DFT results

rhombohedral SrCeN₂ in R3̄m / r²SCAN / cell volume per atom 17.1 Å³/atom [measured: volume 17.00 Å³/atom (diffraction)]
monoclinic MnCo₂Ni₂Pt₃ in Cm / r²SCAN / cell volume per atom 13.1 Å³/atom